formula	symmetry	method	G$_{iso}$ [GPa]	E$_{iso}$ [GPa]	Poisson's ratio of a randomly oriented polycrystal	elastic stiffness constant C$_{11}$ [GPa]	elastic stiffness constant C$_{12}$ [GPa]	elastic stiffness constant C$_{13}$ [GPa]	measured
cubic barium fluoride	-	AM05	25.0	65.5	0.307	91.1	39.4	39.4	shear modulus 25 GPa, Young's modulus 65.3 GPa (single crystal, in the (111) plane, from single-crystal elastic compliances), Poisson's ratio 0.31 (cubic, 293 K, polycrystal average from single-crystal data), C11 89.1 GPa (single crystal, 300 K, adiabatic), C12 41 GPa (frankdicksonite, single crystal, 298 K)
tetragonal zircon bismuth vanadate	-	HSE06	39.1	106	0.356	193	48.5	91.7	-
alpha-hafnium	-	BLYP	48.9	127	0.294	167	66.7	69.2	shear modulus 56 GPa (hcp, polycrystal, 298 K), Young's modulus 138 GPa (hcp), Poisson's ratio 0.26 (hcp), C11 181.1 GPa (hexagonal, single crystal, 293 K), C12 77.2 GPa (single crystal, 298 K), C13 66.1 GPa (hcp, single crystal, 298 K, contains 4.1 mass% Zr)
ZnSO4·7H2O	P212121	optB88-vdW	11.6	30.7	0.325	41.7	24.1	23.9	-
lanthanum zirconate pyrochlore	-	vdW-DF2	79.8	203	0.271	250	96.3	96.3	shear modulus 94.2 GPa (pyrochlore, ceramic, 298 K, fully dense value, ultrasonic pulse-echo), Young's modulus 239 GPa (powder), Poisson's ratio 0.268 (pyrochlore, 298 K, ultrasonic pulse-echo)
hexagonal cadmium sulfide	-	r²SCAN+D4	16.4	45.3	0.379	85.5	54.2	46.7	shear modulus 15 GPa (hexagonal, polycrystal, 293 K), Young's modulus 42 GPa (hexagonal, 293 K, polycrystal average from single-crystal data), Poisson's ratio 0.38 (hexagonal, polycrystal, 293 K), C11 81.6 GPa (hexagonal, single crystal), C12 53.2 GPa (hexagonal, single crystal, constant electric field), C13 47.3 GPa
rubidium tetrachlorocuprate	Cmce	HSE06	6.65	17.1	0.289	37.4	9.8	10.9	-
rock-salt YS	Fm-3m	r²SCAN+D3	50.2	130	0.292	256	27.6	27.6	shear modulus 48.88 GPa (NaCl type, polycrystal), Young's modulus 125.5 GPa (single crystal, isotropic average of ultrasonic single-crystal elastic constants), Poisson's ratio 0.284 (NaCl type, polycrystal), C11 250 GPa, C12 20 GPa
Ta$_4$AlC$_3$	P6$_3$/mmc	RPBE	147	362	0.234	426	145	137	shear modulus 132 GPa, Young's modulus 324 GPa (β, 413 MAX phase), Poisson's ratio 0.23 (β)
rock-salt niobium carbide	-	LAK	211	513	0.216	653	125	125	shear modulus 182 GPa, Young's modulus 580 GPa, Poisson's ratio 0.21 (fcc), C11 620 GPa (rock salt, single crystal), C12 200 GPa (rock salt, single crystal)
orthorhombic lanthanum gallate	-	optB86b-vdW	80.7	208	0.288	251	103	104	-
mullite-type Bi$_2$Ga$_4$O$_9$	-	r²SCAN+D3	58.2	148	0.269	145	80.7	63.0	-
copper hydride	P6$_3$mc	optB88-vdW	31.8	86.9	0.364	150	86.4	84.4	-
B1 tantalum carbide	-	AM05	234	574	0.226	793	127	127	shear modulus 221 GPa, Young's modulus 560 GPa, Poisson's ratio 0.24 (298 K), C11 550 GPa (B1, single crystal, neutron data), C12 150 GPa (B1, single crystal, neutron data)
rock-salt lithium chloride	Fm-3m	r2SCAN	23.9	58.3	0.221	60.8	21.9	21.9	shear modulus 20.04 GPa (rock salt, 300 K, Hill average of measured single-crystal constants, ultrasonic pulse), Young's modulus 47.97 GPa (NaCl structure, polycrystal, 298 K, Voigt-Reuss-Hill average of single-crystal constants, from single-crystal elastic constants), Poisson's ratio 0.244 (single crystal, 300 K), C11 49.4 GPa (single crystal, 300 K), C12 22.8 GPa (rock-salt, single crystal, 298 K)
rhombohedral Bi2Te3	R-3m	HSEsol	18.6	45.9	0.235	73.5	19.8	17.7	shear modulus 18 GPa (polycrystal, 300 K, resonant ultrasound), Young's modulus 32 GPa, C11 68.5 GPa (280 K, ultrasound), C12 21.77 GPa (single crystal, 300 K), C13 27.04 GPa (single crystal, 300 K, sound velocity)